Q: What does MACE-MPA-0 (machine-learned potential) give for CuZnO2 in P3m1?
A: The lowest zone-centre optic mode frequency (negative when imaginary) is 46.45 cm^-1.

Q: What does LDA give for B2NSb in Amm2?
A: The DOS near EF (about ±0.4 eV) is 0.370 states/eV per atom.

Task: estimate the PBE+D4 result for CaCdBr4 in P2/m.
Answer: compression modulus 17 GPa

As measured, GaAs (cubic, F-43m) has a bulk modulus of 75 GPa.
Q: What does GFN1-xTB (tight binding) give for wurtzite GaAs in P63mc?
A: The compression modulus is 55 GPa.

Task: estimate the PBEsol result for Sn2Ge5Si in I-42m.
Answer: unit cell dimension a 5.851 Å, cell length c 11.78 Å, crystallographic density Dx 5.178 g/cc, average nearest-neighbor distance 2.491 Å, shortest Si–neighbor distance in the first coordination shell 2.441 Å and longest Si–X distance (X = first-shell neighbor) 2.441 Å

Q: What does r2SCAN give for Ba4PbSn5O15 in P4/mmm?
A: The crystallographic density Dx is 7.526 g/cc, the average nearest-neighbor distance is 2.229 Å, the unit cell dimension a is 4.125 Å, the cell length c is 20.62 Å and the mean bond length between the Pb site and its 12 nearest neighbours is 2.899 Å.

Experimentally, NiAl (Pm-3m) at ambient pressure has a volume of 11.96 Å³/atom (diffraction).
Task: estimate the MACE-MPA-0 (machine-learned potential) result for B2 NiAl (at 1.5 GPa).
Answer: volume 11.9 Å3/atom

Task: estimate the r2SCAN result for SnGe3C4 in R-3m.
Answer: formation energy per atom 0.62 eV atom⁻¹

Task: estimate the r2SCAN result for CrW2CN2 in Amm2.
Answer: volume 9.6 Å3/atom

Task: estimate the r2SCAN+rVV10 result for BaK2S2 in P-3m1 (+1% uniaxial strain along [11-20]).
Answer: electron effective mass 0.36 mₑ

Task: estimate the HSE06@PBE result for a two-dimensional (2D) nanosheet of W2MoS3Se3 (+2.4% uniaxial strain in its plane, at right angles to a shortest lattice vector) (remark: doubtful).
Answer: electron affinity (EA) 3.30 eV

Task: estimate the PBEsol result for a two-dimensional (2D) nanosheet of Hf4SnPtS12.
Answer: electron affinity (EA) 5.02 eV

Q: What does r2SCAN give for CsRbGe2Cl6 in Pm (+1.6% uniaxial strain along [100])?
A: The electron effective mass is 1.52 mₑ.

Task: estimate the PBEsol result for BaPbTi2O6 in I4mm.
Answer: formation energy per atom -2.82 eV atom⁻¹

Q: What does PBEsol give for Ti2MoN3 in P-3m1?
A: The volume is 9.4 Å3/atom.

Q: What does PET-OMat-S (machine-learned potential) give for Ge3Sn3N8 in P-6?
A: The Voigt–Reuss–Hill shear modulus is 49.39 GPa, the E_VRH is 125.8 GPa, the stiffness matrix element C11 is 148.9 GPa, the stiffness matrix element C12 is 67.40 GPa, the stiffness matrix element C13 is 36.36 GPa and the stiffness matrix element C33 is 266.1 GPa.

Experiment gives Ni (Fm-3m) a Debye temperature of 441 K.
Q: What does r2SCAN give for Ni?
A: The elastic Debye temperature θD is 510.1 K.

Q: What does SevenNet-l3i5 (machine-learned potential) give for Pr2AuO4 in I4/mmm?
A: The stiffness matrix element C44 is 22.78 GPa.

Q: What does PBEsol give for SnSi5 in P3m1 (on the lattice of GeSi5)?
A: The DOS near EF (about ±0.2 eV) is 0.116 states/eV per atom, the Voigt–Reuss–Hill shear modulus is 41.79 GPa, the E_VRH is 111.2 GPa, the stiffness matrix element C11 is 164.7 GPa, the stiffness matrix element C12 is 90.94 GPa and the stiffness matrix element C13 is 69.31 GPa.

Task: estimate the LAK result for TiAgPt2 in P4/mmm.
Answer: volume 16.4 Å3/atom

Task: estimate the PBEsol result for InGa2B2N5 in I-4m2.
Answer: elastic Debye temperature θD 722.3 K

Task: estimate the PBE result for CrVBi2 in P-3m1 (+1.6% biaxial strain in the (0001) plane).
Answer: magnetization M 1.25 μ_B/atom

Measurements on Nb2O5 (C2/c) find a density of 5.29 g/cm³ (B, X-ray) and a = 12.73 Å (crystal structure determination, on the paper's own axes).
Q: What does r2SCAN give for B-Nb2O5 in C2/c?
A: The crystallographic density Dx is 5.225 g/cc, the average nearest-neighbor distance is 1.859 Å, the unit cell dimension a is 12.80 Å, the length of lattice vector b is 4.891 Å, the cell length c is 5.577 Å and the β (conventional cell) is 104.5 degrees.

Q: What does PBEsol give for Mg3PAs in Pmm2 (+2% biaxial strain in the (001) plane)?
A: The unit cell dimension a is 4.316 Å, the length of lattice vector b is 4.421 Å, the cell length c is 6.130 Å, the crystallographic density Dx is 2.539 g/cc, the average nearest-neighbor distance is 2.631 Å and the shortest P–neighbor distance in the first coordination shell is 2.606 Å.